Computed values

(001)-oriented ordered Hf0.2Ti0.8N surface [Immm], 15.3 Å slab / PET-MAD-S 1.6 (machine-learned potential) / surface energy 3.03 J m-2
HfZrTi2O8 [Pm], neutral Ti vacancy (site 1 of 2), 24-atom cell / HSE (remark: doubtful) / theoretical widest band gap in the vicinity of the Fermi level 1.985 eV
Ir2BaP2 [I4/mmm], calcium substituting for barium (CaBa), 1 out of 5 / r2SCAN+rVV10 / DOS within ~0.4 eV of EF 0.408 states/eV per atom
ordered CdI1.5Cl0.5 [R-3m] / HSE06@PBE / theoretical bandgap 2.79 eV
Ti2CN [R-3m], boron substituting for nitrogen (BN), 1 out of 7 / SevenNet-l3i5 (machine-learned potential) / ΔE_sub 2.77 eV
alpha-titanium nitride bromide / HSE / theoretical bandgap 1.54 eV
InGa2Al2As5 [Imm2] / DFT-LDA (remark: doubtful) / static dielectric constant κ 14.7
PdPt3Si4 [Pm], at a (010) biaxial strain of +1.5%, indices referred to the ordered structure's axes / DFT-LDA / DOS within ~0.4 eV of EF 0.255 states/eV per atom
Si2GeSn [R3m], (11-20) surface, 4.1 Å film, hydrogen-capped / DFT-LDA / ionization energy 5.00 eV
CuAuSb [Pmm2] / DFT-LDA / DOS within ~0.2 eV of EF 0.366 states/eV per atom
L12 AuCu3, neutral hydrogen interstitial defect (H_{i}), Cu-rich environment, 32 atoms per supercell / GGA-PBE / formation energy E_f 0.37 eV
(010)-oriented Sn3Ge3SeS2Te3 surface [Cm], 18.6 Å slab / GGA-PBEsol / ionization energy 4.60 eV
CdV2O6 [C2/m], (010) surface, 5.4 Å film / GGA-PBEsol / ionization energy 7.61 eV
lead dibromide [R-3m], 2D form, number of layers: 1 / LDA (VWN) / theoretical minimum direct band gap 3.006 eV [experiment: bulk PbBr2 (Pnma): optical gap 3.93 eV (8 K, two-photon excitation spectroscopy)]
ScNbO4 [C2/c] / GGA-PBE / mean bond length at the Nb site for 4-fold coordination 1.901 angstrom
ordered In0.2Al0.8Sb [Cm], sulfur substituting for antimony (SSb) (site 5 of 5), 1 out of 15 / GGA-PBE (remark: doubtful) / net magnetic moment of the simulation cell (spin only) 0.096 Bohr magnetons / largest atomic spin magnetic moment 0.016 Bohr magnetons